Calculated properties

We ran DFT (PBE) on HfTi2VS8 [P2/m] (remark: doubtful: it includes the strain energy of another functional's geometry) and found that its E_f is -1.09 eV/atom.
We ran DFT-LDA on a sheet of Bi2TeI2 and found that its mean nearest-neighbor separation is 3.170 angstrom, its thickness between the outermost atoms is 6.117 angstrom, its lattice constant a is 4.821 angstrom and its average Bi-site bond length (6 nearest neighbors) is 3.176 angstrom.
We ran PBE+D3(BJ) on Bi3SbTe6 [R3m] and found that its E_f is -0.20 eV/atom.
We ran DFT (PBEsol) on PtAl [P4/mmm] and found that its theoretical bandgap energy is 0.00 eV. As measured, PtAl (P213) has a band gap of 0 eV (a metal, no gap).
When manganese thiogallate (MnGa2S4) [I-4] is calculated with DFT (PBE), the max. atomic spin moment ms is 4.118 μ_B.
We ran PET-MAD-S 1.6 (machine-learned potential) on BaCu2S2 [I4/mmm] (+2% uniaxial strain along [100]) and found that its lowest ω_opt(Γ) (< 0 if imaginary) is 67.47 cm-1.
When rock-salt vanadium nitride [Fm-3m] is calculated with DFT-LDA, the E_f is -1.48 eV/atom. Experiment gives it a formation enthalpy of -1.13 eV/atom (298 K).
We ran DFT (PBEsol) on FeWSn2 [P21] (remark: doubtful: it includes the strain energy of another functional's geometry) and found that its E_f is 0.33 eV/atom.
When TaAlN2 [P-6] is calculated with DFT (PBE), the V/N is 10.7 Å³/atom.
When Ti2V2Si3Ge [Pm] (+2.4% uniaxial strain parallel to [100]) is calculated with r2SCAN meta-GGA, the lattice constant a is 5.024 angstrom, the unit-cell edge length b is 3.622 angstrom, the unit-cell edge length c is 6.314 angstrom, the mass per unit volume is 5.124 g cm⁻³, the mean nearest-neighbor separation is 2.473 angstrom and the shortest Ti–neighbor distance in the first coordination shell is 2.534 angstrom.
We ran SevenNet-0 (machine-learned potential) on B27 titanium monosilicide (-1.2% uniaxial strain parallel to [010]) and found that its V/N is 14.9 Å³/atom.
We ran DFT (PBE) on a sheet of GeBi2Te4 (biaxial in-plane strain ε = +2%) (remark: doubtful) and found that its ionization energy is 5.38 eV.
We ran DFT (PBEsol) on Ni3Cu3Sn2 [Pm] (+0.75% uniaxial strain parallel to [001]) and found that its distance from Ni to its farthest first-shell neighbor is 2.823 angstrom and its mean transverse strain ε_trans is -0.251 %.
We ran DFT (PBE) on a sheet of thallium(I) oxide (Tl2O) (biaxial in-plane strain ε = -3%) and found that its ionization energy is 4.77 eV.
We ran MACE-MPA-0 (machine-learned potential) on Bi2O5 [Cmmm] and found that its lowest ω_opt(Γ) (< 0 if imaginary) is -76.68 cm-1.
When PtNi3Ge2Si2 [Pm] is calculated with DFT (PBE), the shortest Pt–neighbor distance in the first coordination shell is 2.475 angstrom and the distance from Pt to its farthest first-shell neighbor is 2.926 angstrom.